Computed values

rock salt ZnO / hybrid DFT (HSE06) / mean atomic volume 9.8 Å^3/atom [measured: ZnO (P63mc): volume = 11.80 Å³/atom (diffraction)]
Ti2Si (P4/nmm, #129) / DFT (r2SCAN) / E_f -0.66 eV per atom
Cs2AgCuTe2 (P-6m2) / vdW-DF-cx / mean atomic volume 34.1 Å^3/atom
Fe2Ni5Pd5 (Pmma, #51), (2,2) superlattice / DFT (r2SCAN) / mean atomic volume 12.8 Å^3/atom
Li3AgH4Se2S2 (P1, #1), (1,1) superlattice / PET-OMat-S (machine-learned potential) / shear modulus (VRH average) 7.13 GPa / Young's modulus (Voigt–Reuss–Hill average) 19.19 GPa / maximum zone-centre vibrational frequency of the computational cell 2608 cm-1 / Poisson's ratio νH in the Hill approximation 0.346 / longitudinal sound speed in the polycrystalline material 3.319 km/s / polycrystalline transverse sound velocity 1.609 km/s
AlSe (Fm-3m) / MACE-MPA-0 (machine-learned potential) / shear modulus (VRH average) 26.23 GPa / Young's modulus (Voigt–Reuss–Hill average) 67.68 GPa / C11 120.3 GPa / C12 20.49 GPa / C44 16.54 GPa / Poisson's ratio νH in the Hill approximation 0.290
NaFeF3 (Cmcm, #63) / DFT (PBEsol) / theoretical E_gap 0.00 eV
HfTaSi (Pnma, #62) / AM05 / mean atomic volume 17.1 Å^3/atom
CaCe3Se2S2 (Cmmm, #65), (1,1) superlattice / PET-OMat-S (machine-learned potential) / mean atomic volume 24.9 Å^3/atom
La2AgAuIn6 (P4mm), 2 + 2 superlattice / DFT (PBEsol) / mean atomic volume 24.8 Å^3/atom
damiaoite (PtIn2) / MS-B86bl / E_f -0.51 eV per atom
La2Lu2Si2O (I4/mmm, #139) / DFT (r2SCAN) / volumetric mass density 7.193 g/cm^3 / mean nearest-neighbour (NN) spacing 2.626 Å / lattice parameter along the a axis 4.471 Å / c-axis length 16.16 Å / Si–neighbour distance averaged over the 9 closest atoms 3.148 Å
NaLiSc2S4 (P3m1, #156), (1,1) superlattice / DFT (r2SCAN) / E_f -2.01 eV per atom
Sb (I41/amd, #141) / hybrid DFT (HSE06) / mean atomic volume 28.4 Å^3/atom [measured: Sb (R-3m): volume = 29.96 Å³/atom (4 K, diffraction)]
LuScH2Br4 (P-3m1), 2 + 2 superlattice / PET-OMAD-S+D3(BJ) (machine-learned potential) / shear modulus (VRH average) 22.59 GPa / Young's modulus (Voigt–Reuss–Hill average) 55.87 GPa / Poisson's ratio νH in the Hill approximation 0.237
ZrVTe4 (P-3m1, #164), (1,1) superlattice / BEEF-vdW / magnetic moment 0.21 μB per atom
Y2Ni2Au (Cmmm, #65) / DFT (PBEsol) / E_f -0.61 eV per atom
δ-AuSn (P63/mmc, #194) / DFT (r2SCAN) / compression modulus 85 GPa
PdPtNi2Ge2 (P4mm, #99), (1,1) superlattice / r2SCAN-L (remark: doubtful: it includes the strain energy of another functional's geometry) / E_f -0.37 eV per atom
MgAlY6C2 (P4/mmm, #123), (2,2) superlattice / DFT (PBEsol) / E_f -0.34 eV per atom
Mg2SnGeO6 (C2/m), 1 + 1 superlattice / DFT (PBEsol) / threshold energy for strong absorption (10 per micrometer) 3.992 eV / reflectance at 589 nm 13.32 % / optical constant n at 589 nm 2.149 / 589 nm extinction coefficient 0.000 / optical constant n at 193 nm 2.343 / 193 nm extinction coefficient 0.506
TaRhCoCd (I-4m2) / DFT (PBEsol) / mean density of states in a window of roughly ±0.4 eV centred on EF 0.495 states/eV per atom
TiCu2Al (P4/mmm, #123) / DFT (PBEsol) / mean density of states in a window of roughly ±0.4 eV centred on EF 0.630 states/eV per atom / near-EF spin polarization 2.19 % / largest local spin magnetic moment μ_spin 0.451 Bohr magnetons
wurtzite-derived Mg2SbN3 (Cmc21) / TASK / direction-averaged hole mass mh (harmonic mean) 0.658 mₑ